compound, symmetry, system, theory, result, measured
Pd2Ag3, R-3m, -, HSE06 hybrid DFT, density of states within about 0.2 eV of the Fermi level 0.282 states/eV per atom, -
BaHfIrAl, F-43m, -, HSE03, calculated smallest direct gap 1.028 eV; hole mass (harmonic mean over directions) 0.174 m_e, -
HfSn2Se6, R-3, +2.4% uniaxial strain along [11-20], vdW-DF-cx, calculated band gap 0.0 eV, -
NaLi2P, Fm-3m, -, DFT (PBEsol), energy of formation -0.6 eV/atom, -
LuWO4, P2/c, +2.4% biaxial strain in the (010) plane, HSE06 hybrid DFT, volume 12 Å³/atom, -
Hg3Te2Cl2, I213, -, rSCAN, volume 30 Å³/atom, volume 29.01 Å³/atom (diffraction)
TaRhCo4, F-43m, -, DFT (PBEsol), lattice constant a 6.586 Å; density 12.08 g/cm³; mean distance to the nearest neighbour 2.455 Å, -
Li2MgZnAs2, P-4m2, -, SCAN, volume 18 Å³/atom, -